First-principles data

Task: estimate the rev-vdW-DF2 result for tetradymite Bi2Te2S.
Answer: energy of formation -0.3 eV/atom

Task: estimate the r2SCAN result for TaNiCsSe3 (Cmcm) (spin polarization neglected).
Answer: energy of formation -0.9 eV/atom

Task: estimate the r2SCAN result for SnCu2O2 (P21/c).
Answer: energy of formation -0.8 eV/atom

Q: What does PBE give for EuH2 (Pnma)?
A: The energy of formation is -0.6 eV/atom.

Q: What does r²SCAN+U give for FeTlRb2F6 (Fm-3m)?
A: The energy of formation is -2.7 eV/atom.

Q: What does PBE give for TaBaKSe4 (P21/m)?
A: The energy of formation is -1.3 eV/atom.

Task: estimate the r2SCAN result for Ni9Si4B2 (I-42m).
Answer: energy of formation -0.5 eV/atom

Q: What does PBE give for IrLaSb (P4/nmm) (spin polarization neglected)?
A: The energy of formation is -0.7 eV/atom.

Q: What does r2SCAN give for KPdF3 (Fd-3m)?
A: The energy of formation is -2.0 eV/atom.

Q: What does PBE give for Sc3Ti3Al2Ge2 (Pmm2)?
A: The energy of formation is -0.6 eV/atom.

Q: What does r²SCAN+U give for Ba2CoO3 (P4/nmm)?
A: The energy of formation is -2.3 eV/atom.

Task: estimate the r2SCAN result for TaMgCsO4 (P-1).
Answer: energy of formation -2.8 eV/atom

Q: What does r²SCAN+U give for MnO (Pa-3)?
A: The energy of formation is -1.9 eV/atom.
As measured, MnO (manganosite, Fm-3m) has a formation enthalpy of -385.22 kJ/mol (298 K, calorimetry).

Q: What does PBE give for Li13Si3 (Pm-3m)?
A: The energy of formation is -0.2 eV/atom.

Task: estimate the r²SCAN+rVV10 result for SrYAuTe3 (Cmcm).
Answer: energy of formation -1.4 eV/atom

Q: What does r²SCAN+rVV10 give for Si6BiAs3 (P-3m1)?
A: The energy of formation is 0.0 eV/atom.

Q: What does PBE give for wurtzite AlN (P63mc)?
A: The energy of formation is -1.4 eV/atom.
When it is measured, the formation enthalpy is -318 kJ/mol (hexagonal, 298.15 K).

Task: estimate the r²SCAN+rVV10 result for Ti3RhTe5 (R3m).
Answer: energy of formation -0.7 eV/atom

Task: estimate the PBE result for double perovskite MoFeBa2O6 (Fm-3m).
Answer: energy of formation -2.3 eV/atom

Q: What does r²SCAN+U give for Fe3NiO6 (P1)?
A: The energy of formation is -1.5 eV/atom.

Q: What does PBE give for Sc2(SO4)3 (R32)?
A: The energy of formation is -2.0 eV/atom.
In the lab, Sc2(SO4)3 (R-3) shows a formation enthalpy of -881 kcal/mol (298 K, solution calorimetry).

Q: What does r2SCAN give for UAsSe (P4/nmm)?
A: The energy of formation is -1.3 eV/atom.

Q: What does r²SCAN+rVV10 give for orthorhombic HgO?
A: The energy of formation is -0.4 eV/atom.
When it is measured, the formation enthalpy is -90.79 kJ/mol (298 K).

Task: estimate the r²SCAN+rVV10 result for HfK2I6 (Fm-3m).
Answer: energy of formation -1.3 eV/atom

Q: What does r²SCAN+D4 give for SiBr3F (Pnma)?
A: The energy of formation is -1.5 eV/atom.

Q: What does r2SCAN give for Zr3Hf2CSb3 (P63/mcm)?
A: The energy of formation is -0.8 eV/atom.

Q: What does vdW-DF-cx give for HfOSe (P4/nmm)?
A: The energy of formation is -2.5 eV/atom.

Q: What does HSE06+D3 give for Bi2Te2Se (R-3m)?
A: The energy of formation is -0.3 eV/atom.
In the lab, it shows a formation enthalpy of -101.6 kJ/mol, or -0.2106 eV/atom (powder, 298 K, EMF of concentration cells).

Q: What does r2SCAN give for HfPbO3 (C2/m)?
A: The energy of formation is -2.7 eV/atom.

Q: What does r²SCAN+rVV10 give for HgCuRb2Br6 (C2/c)?
A: The energy of formation is -1.1 eV/atom.

Q: What does r2SCAN give for Be2CuF6 (C2/c)?
A: The energy of formation is -2.9 eV/atom.

Q: What does PBE give for BaAl2 (I41/amd)?
A: The energy of formation is -0.2 eV/atom.